First-principles data

When orthorhombic Nb<sub>3</sub>Ru (Immm) is calculated with DFT-HSE06 (remark: without LO-TO splitting), the highest phonon wavenumber at q = 0 (without LO–TO splitting) is 268 cm^-1.

When orthorhombic SnGe<sub>2</sub>Si<sub>5</sub> (Pmm2) is calculated with DFT-HSE06, the E<sub>f</sub> is 0.08 eV/atom.

We ran r²SCAN+SOC on tetragonal WFe<sub>2</sub>Ni (I4/mmm) and found that its density of states within about 0.2 eV of the Fermi energy is 0.772 states/eV per atom, its largest atomic spin magnetic moment is 2.240 Bohr magnetons and its magnitude of the largest atomic orbital magnetic moment is 0.050 Bohr magnetons.

When rhombohedral ScGaZnO<sub>4</sub> (R3m) ((0001) in-plane biaxial strain of +0.75%) is calculated with DFT-r2SCAN, the lowest zone-center optical phonon frequency (negative if imaginary) is 106.5 cm^-1, the orientationally averaged electronic relative permittivity ε<sub>r</sub>,∞ is 4.053, the static refractive index n(0) averaged over directions is 2.013 and the birefringence (n<sub>e</sub> − n<sub>o</sub>) is -0.033.

When orthorhombic Mg<sub>3</sub>SSe<sub>2</sub> (Immm) is calculated with WC, the computed minimum direct energy gap is 2.000 eV.

We ran r²SCAN+D3(BJ) on triclinic Sb<sub>2</sub>S<sub>3</sub> (P-1) and found that its volume per atom is 28.1 A^3/atom. Experimentally, Sb2S3 (Pnma) has a volume of 24.25 Å³/atom (diffraction).

When rhombohedral Cd<sub>5</sub>SSe<sub>2</sub>Te<sub>2</sub> (R3m) is calculated with DFT (LDA), the density of states within about 0.2 eV of the Fermi energy is 0.217 states/eV per atom.

When trigonal Mn<sub>2</sub>CoPt<sub>9</sub> (P-3m1) is calculated with DFT-HSE06 (remark: not the ground state), the density of states within about 0.4 eV of the Fermi energy is 0.560 states/eV per atom, the spin polarization ratio near the Fermi energy is -1.54 % and the largest atomic spin magnetic moment is 4.338 Bohr magnetons.

When rhombohedral Ca<sub>4</sub>N<sub>2</sub>ClI (R-3m) is calculated with DD-RSH-CAM+SOC, the computed bandgap energy is 3.79 eV.

When monoclinic NaGaAs (C2/m) is calculated with WC (remark: without LO-TO splitting), the highest phonon wavenumber at q = 0 (without LO–TO splitting) is 258 cm^-1.

We ran r²SCAN+D3(BJ) on rhombohedral GaBAs<sub>2</sub> (R3m) and found that its volume per atom is 17.9 A^3/atom.

When hexagonal-diamond Ge (P63/mmc) (-1.5% uniaxial strain along [1-100]) is calculated with GFN1-xTB (tight binding), the volume per atom is 24.2 A^3/atom. In experiments on unstrained Ge (Fd-3m), the volume is 22.63 Å³/atom (298 K, diffraction).

We ran PBEsol+DMFT on D03 Fe<sub>3</sub>Al ((111) in-plane biaxial strain of +2.4%) and found that its largest long-lived d-shell local moment in the paramagnetic state is 2.336 Bohr magnetons and its maximum short-time (τ = 0) d-shell moment is 2.626 Bohr magnetons.

When Ni3Si (Pm-3m) is calculated with DFT-PBEsol, the density of states within about 0.2 eV of the Fermi energy is 0.553 states/eV per atom, the Fermi velocity averaged over the Fermi surface is 1.504 10⁵ m/s, the polarization-averaged intraband plasma energy is 1.845 eV and the orientationally averaged ρλ figure of merit is 24.23 10⁻¹⁶ Ω m².

When monoclinic SrSnS<sub>2</sub> (Cm) is calculated with DFT-r2SCAN, the computed minimum direct energy gap is 0.702 eV.

We ran AM05 on orthorhombic TiHfNi (Fmmm) and found that its computed bandgap energy is 0.00 eV.